## Ag2Bi3In (space group #38), +0.5% (001) biaxial strain
r²SCAN results
cell length a: 3.463 Å
unit-cell parameter b: 5.121 Å
length of lattice vector c: 18.09 Å
ρ: 9.910 g/cc
mean nearest-neighbor separation: 2.995 Å
min. Bi–1NN distance: 3.036 Å

## ordered W0.75Mo0.25S2 (space group #44), under 4 GPa pressure
rev-vdW-DF2 results
remark: doubtful
m_e*: 0.50 m₀

## Pt3Ta2 (space group #71)
PET-MAD-S 1.6 (machine-learned potential) results
formation enthalpy: -0.72 eV/atom

## AsGa6P3Sb2 (space group #156)
GGA-PBEsol results
lowest ω_opt(Γ) (< 0 if imaginary): 35.69 1/cm

## Co8Ni (space group #139)
r²SCAN results
magnetic moment per atom: 1.72 Bohr magnetons per atom

## Al2La6NO (space group #225)
MACE-MPA-0 (machine-learned potential) results
polycrystalline shear modulus in the Voigt-Reuss-Hill approximation: 34.16 GPa
Hill-averaged Young's modulus: 87.35 GPa
second-order elastic constant C11: 117.4 GPa
second-order elastic constant C12: 39.85 GPa
second-order elastic constant C44: 31.40 GPa
isotropic Poisson ratio (VRH): 0.278

## GeHf2O8Zr (space group #6)
GGA-PBEsol results
formation enthalpy: -2.98 eV/atom

## Cu2Hf3Si4 (space group #12)
r²SCAN results
cell volume per atom: 15.3 Å³/atom

## GeMoSi2Ti4 (space group #44), -1.2% (001) biaxial strain
OFR2 results
mean density of states in a window of roughly ±0.2 eV centred on E_F: 0.627 states/eV per atom

## Sc2In3YN6 (space group P3m1)
GGA-PBEsol results
bulk modulus K: 187 GPa

## CoFe5Pt6 (space group #65), under 10 GPa pressure
OFR2 results
magnetic moment per atom: 1.54 Bohr magnetons per atom

## CoMn14Ru (space group #123)
MACE-MPA-0 (machine-learned potential) results
remark: without LO-TO splitting
top zone-centre optical mode: 198 1/cm

## LaPt3 (space group #221)
LDA results
cell volume per atom: 17.8 Å³/atom
experimental value: volume = 16.91 Å³/atom (diffraction)

## tetragonal strontium zirconate (space group #140), under 6 GPa pressure
rigid-ion Morse (force field) results
cell volume per atom: 13.6 Å³/atom
experimental value: SrZrO3 (Pnma) at ambient pressure: volume = 13.79 Å³/atom (diffraction)

## Ag6GeO8S (space group #141), (001) biaxial strain, ε_∥ = +1%, ε_⊥ = 0
HSE results
calculated band gap: 0.79 eV

## AgCu3Ru2 (space group #38), uniaxial [001] strain of +1.5%
r2SCAN+SOC results
mean density of states in a window of roughly ±0.2 eV centred on E_F: 1.043 states/eV per atom
E(ε) − E(0): 1.270 meV atom⁻¹
uniaxial stress σ (positive in tension): 1.928 GPa